Simulation summary

Within PET-MAD-S 1.6 (machine-learned potential), YCoGa5 (P4/mmm) (at 3 GPa) (remark: without LO-TO splitting) is found to have a top zone-centre optical mode of 266 cm⁻¹.
Pb4Sn2Sb2O13 (Imm2, #44) was studied in DFT (PBE), where its atomic volume equals 14.7 A^3/atom.
Within DFT (PBE), L12 La3In (Pm-3m, #221) (under biaxial strain of +2% in the (110) plane) is found to have a lowest Γ-point phonon frequency excluding acoustic modes (imaginary reported as negative) of 38.65 cm⁻¹.
Within DFT (PBE), BAlSb2 (P-4m2, #115) (remark: doubtful: the k-mesh, or the interpolation on it, may be too coarse) is found to have a G_Hill of 36.07 GPa, an aggregate Young's modulus Y (VRH) of 91.53 GPa, a C11 of 104.6 GPa, a C12 of 44.18 GPa, a Poisson's ratio (Voigt–Reuss–Hill average) of 0.269 and a Vickers hardness HV from an empirical formula of 5.446 GPa.
Within WC, Pt2GeSi (Pmc21) (+0.8% uniaxial strain along [100]) is found to have a DOS within ~0.2 eV of EF of 0.234 states/eV per atom.
Within DFT (PBE), SiGe5N8 (R-3m, #166) is found to have an average electron effective mass of 0.19 mₑ.
Within PBE+D3(BJ), ZrNI (R-3m, #166) is found to have an a-axis length of 3.707 angstrom, a c of 31.21 angstrom, a theoretical density of 6.227 g/cm3, a mean nearest-neighbor separation of 2.456 angstrom, a minimum distance from N to its nearest neighbors of 2.150 angstrom and a first-shell N bond distance (max.) of 2.177 angstrom. Experimentally, it has a = 3.718, c = 31.381 Å (single crystal, single-crystal X-ray diffraction). Experimentally, ZrNI (FeOCl type, Pmmn) has a density of 5.31 g/cm³ (X-ray density, X-ray powder diffraction).
Mg2TiGeO6 (R3) was studied in SevenNet-l3i5 (machine-learned potential), where its bulk modulus B equals 165 GPa.
Within HSE06@PBE, Y2O3 (R3m, #160) (external pressure of 2 GPa) is found to have a calculated band gap Eg of 4.72 eV. In experiments on Y2O3 (Ia-3) at ambient pressure, the band gap is 5.7 eV.
Within SevenNet-l3i5 (machine-learned potential), MoCrB4 (P6/mmm, #191) (+0.75% strain applied along the [1-100] axis) is found to have an atomic volume of 8.2 A^3/atom.
Within DFT-LDA, Ga2S3 (Imm2) (at 2 GPa) is found to have an atomic volume of 19.5 A^3/atom. In the lab, Ga2S3 (Cc) at ambient pressure shows a volume of 21.34 Å³/atom (294 K, diffraction).
Within rSCAN, Zr2Ti4NbN7 (R-3m) is found to have an atomic volume of 10.4 A^3/atom.
Within HSE06@PBE, a two-dimensional (2D) nanosheet of SnGeS2 (uniaxial strain of -0.75% in the sheet plane, transverse to the shortest primitive vector) is found to have an electron affinity of 3.58 eV.
Within DFT (PBE), InScO3 (C2/m) is found to have a hole effective mass mh* harmonically averaged over directions of 2.829 mₑ.
PbZnTe2 (R-3m) was studied in DFT (PBEsol), where its DOS within ~0.2 eV of EF equals 0.164 states/eV per atom, its avg. Fermi velocity vF equals 5.901 10⁵ m/s, its G_Hill equals 22.49 GPa, its aggregate Young's modulus Y (VRH) equals 59.05 GPa, its C11 equals 76.26 GPa and its C12 equals 38.07 GPa.
Within DFT (PBE), LiAu (R-3m, #166) is found to have an a-axis length of 2.949 angstrom, a c of 12.93 angstrom, a theoretical density of 10.43 g/cm3 and a mean nearest-neighbor separation of 2.747 angstrom.
ZrNbN2 (I41/amd) (+3% biaxial strain in the (001) plane, other dimensions held) was studied in optB88-vdW (remark: doubtful: it includes the strain energy of another functional's geometry), where its strain energy per atom equals -9.708 meV per atom.
Ta5TiC6 (C2/m) (-1.2% biaxial strain in the (001) plane) was studied in DFT (PBEsol), where its atomic volume equals 10.6 A^3/atom.
Within MACE-MPA-0 (machine-learned potential), SnCSi2O8 (C2, #5) (under biaxial strain of -0.75% in the (001) plane) is found to have a strain energy per atom of 0.221 meV per atom and an average in-plane stress (tensile positive) of -0.377 GPa.
Al2TaNbO8 (P2, #3) was studied in DFT (r2SCAN), where its atomic volume equals 10.0 A^3/atom.
Within DFT-LDA, W3MoS8 (P-6m2, #187) is found to have a hole effective mass mh* harmonically averaged over directions of 0.693 mₑ.
PbSnO2 (P4mm) was studied in SCAN, where its calculated lowest direct band-gap energy E_dir equals 2.074 eV.
cubic WO3 (+1% biaxial strain parallel to (001), zero out-of-plane strain) was studied in DFT (PBE), where its lowest Γ-point phonon frequency excluding acoustic modes (imaginary reported as negative) equals -325.8 cm⁻¹.
Within r2SCAN+D3(BJ), TaSnS4 (P2/m, #10) (remark: doubtful: it includes the strain energy of another functional's geometry) is found to have a heat of formation of -0.88 eV atom⁻¹.